Simulation summary

When NiGe (Pnma) is measured, a = 5.4, b = 3.45, c = 5.85 Å (powder, X-ray diffraction, on the paper's own axes).
Task: estimate the PBEsol result for orthorhombic nickel germanide (Pnma).
Answer: lattice parameter a 5.323 Å, b-axis lattice constant 3.426 Å, cell length c 5.742 Å, mass per unit volume 8.330 g/cm^3, mean NN distance 2.323 Å and minimum distance between any two atoms 2.323 Å

Q: What does PET-OMAD-S (machine-learned potential) give for the (11-20) surface of SnSi3C4 (P3m1) (8.0 Å film)?
A: The E_surf is 2.09 J m⁻².

Task: estimate the r2SCAN result for the cadmium zinc sulfide CdZn2S3 (I-4m2).
Answer: theoretical largest gap near E_F 2.126 eV and theoretical HOMO-LUMO energy gap ΔE_HL 2.126 eV

Q: What does PBE give for a nanosheet of PtAsBr (P3m1) (thickness 1 layer) (remark: doubtful: it includes the strain energy of another functional's geometry)?
A: The E_f is -0.32 eV/atom.

Task: estimate the r2SCAN result for a P atom occupying a S lattice site in tricobalt tetrasulfide (Co3S4) (Fd-3m) (P doping level: 12.5%).
Answer: D(E) averaged from about 0.4 eV below to about 0.4 eV above E_F 0.662 states/eV per atom

Task: estimate the PBEsol result for a neutral Ge vacancy defect in ordered TiSi0.5Ge0.5 (P-6m2) (pure-element reservoirs, 36-atom supercell).
Answer: ΔE_f 2.77 eV

Q: What does LDA give for a sheet of MoTe4Br (P-1) (2 layers)?
A: The EA is 4.28 eV.

Q: What does HSE06 give for the Pb3Sn2SeTe4 (100) surface (I4mm) (8.9 Å thick)?
A: The EA is 3.91 eV.

In experiments on GaSe (P63/mmc), the smallest direct gap is 1.97 eV (powder, diffuse reflectance).
Task: estimate the GLLB-SC result for 2H beta-gallium selenide.
Answer: theoretical minimum direct band gap 1.584 eV

Task: estimate the r2SCAN result for a neutral Pb vacancy defect in lead tin selenide Pb2SnSe3 (P-3m1) (pure-element reservoirs, 24-atom supercell).
Answer: ΔE_f 1.39 eV

In experiments on Ga0.5Al1.5O3 (alloy, R-3c), the band gap is 7.88 eV (film, XPS energy-loss onset).
Task: estimate the HSE06@PBE result for neutral interstitial O in ordered Ga0.5Al1.5O3 (R3) (40 atoms per supercell).
Answer: theoretical largest gap near E_F 6.231 eV and theoretical HOMO-LUMO energy gap ΔE_HL 6.231 eV

Q: What does PBEsol give for the (10-10) surface of NaLi6Sc intermetallic (R-3m) (7.2 Å thick)?
A: The mean NN distance is 2.942 Å, the film thickness measured between the outermost atomic centers is 8.436 Å and the minimum distance between any two atoms is 2.699 Å.

Q: What does PBE give for the indium silver gold oxide In2Ag5AuO4 (Pm)?
A: The mass per unit volume is 7.103 g/cm^3, the mean NN distance is 2.112 Å, the lattice parameter a is 4.834 Å, the b-axis lattice constant is 7.820 Å, the cell length c is 6.370 Å and the β angle of the conventional unit cell is 90.29 deg.

Task: estimate the r2SCAN result for a Br atom occupying a S lattice site (site 4 of 6) in YBi2SbS6 (Cm) (Br doping level: 8.33%).
Answer: theoretical largest gap near E_F 1.086 eV and theoretical HOMO-LUMO energy gap ΔE_HL 0.000 eV

Task: estimate the PBE result for a neutral In vacancy in a sheet of InGaSe2 (32-atom cell).
Answer: separation of the outermost nuclei along the surface normal 5.178 Å, mean outward relaxation of the nearest neighbours around the defect 0.012 Å and displacement d_max of the most displaced host atom 0.779 Å

Q: What does LDA give for a sheet of W2MoS5Se (Cm) (2 layers) (remark: doubtful)?
A: The EA is 4.52 eV.

Task: estimate the PBE+D3(BJ) result for In substituting for W (site 3 of 4) in W4S5Se3 (Pm) (25% In).
Answer: lattice parameter a 5.832 Å, b-axis lattice constant 3.258 Å, cell length c 12.37 Å, mean dopant-site bond length (CN = 6) 2.638 Å and volume change per atom 7.022 %

Task: estimate the LAK result for a neutral As antisite on the Al site (next to 2 As and 2 Sb) in Al3As2Sb (Imm2) (pure-element reservoirs, 30-atom supercell) (remark: doubtful: it includes the strain energy of another functional's geometry).
Answer: ΔE_f 2.23 eV

Q: What does PBE give for Li4Ge2Se5S (P1)?
A: The effective mass of electrons is 0.42 m_e.

Q: What does HSE06@PBE give for the Ga2AlNP2 (100) surface (Imm2) (5.4 Å thick)?
A: The theoretical bandgap energy is 0.96 eV.

Task: estimate the r2SCAN+D4 result for a nanosheet of antimony sulfide (Sb2S3) (R-3m) (3-layer slab).
Answer: EA 5.03 eV

Task: estimate the r2SCAN result for the titanium tantalum silicide TiTaSi4 (Amm2).
Answer: D(E) averaged from about 0.4 eV below to about 0.4 eV above E_F 0.389 states/eV per atom

Task: estimate the optB86b-vdW result for the (100) surface of W3Ge2Si4 (Fmm2) (9.2 Å film).
Answer: D(E) averaged from about 0.2 eV below to about 0.2 eV above E_F 0.585 states/eV per atom

Q: What does PBE give for a neutral As vacancy defect in zincblende gallium arsenide (54 atoms per supercell)?
A: The mean outward relaxation of the nearest neighbours around the defect is -0.127 Å and the displacement d_max of the most displaced host atom is 0.483 Å.

Q: What does WC give for a Sn atom occupying a Cr lattice site in cuprous chromite (CuCrO2) (C2/m) (substitution level 1/8) (remark: doubtful: the moment doesn't fit the electron count, so bands are partly filled on this k-mesh)?
A: The cell spin magnetic moment is 3.376 Bohr magnetons and the max. atomic spin moment m_s is 2.744 Bohr magnetons.

Q: What does PBEsol give for the (010) surface of titanium monosilicide (TiSi) (Cmmm) (10.5 Å thick) (remark: doubtful: it includes the strain energy of another functional's geometry)?
A: The E_surf is 1.42 J m⁻².

Q: What does LDA give for an As atom occupying a S lattice site in ordered In0.75Ga0.25Se0.75S0.25 (P3m1) (-3% biaxial strain in the (0001) plane (indexed on the ordered cell), 1 in 4) (remark: doubtful: the moment doesn't fit the electron count, so bands are partly filled on this k-mesh)?
A: The cell spin magnetic moment is 0.553 Bohr magnetons and the max. atomic spin moment m_s is 0.099 Bohr magnetons.

Task: estimate the PBE+D3 result for ordered Na1.75Li0.25Se (P-43m).
Answer: direction-averaged optical dielectric constant 3.949, n_avg (long-wavelength limit, mean over directions) 1.987 and birefringence (n_e − n_o) 0.000

Experiment gives SiO2 (amorphous) an ionisation energy of 9.4 eV.
Q: What does RPBE give for the (010) surface of silica (SiO2) (Cc) (8.8 Å thick)?
A: The ionisation energy is 6.13 eV.

Q: What does PET-OMAD-S+D3(BJ) (machine-learned potential) give for the (010) surface of barium tin sulfide BaSnS2 (P21/c) (12.0 Å thick)?
A: The E_surf is 0.45 J m⁻².

Q: What does PBEsol give for the (10-10) surface of chromium iron antimonide CrFeSb2 (P-3m1) (10.2 Å thick)?
A: The magnetic moment per atom is 0.99 μB/atom.

Q: What does PBE+D3(BJ) give for a sheet of HfVS4 (P2/m) (1 layer)?
A: The work function Φ is 5.85 eV.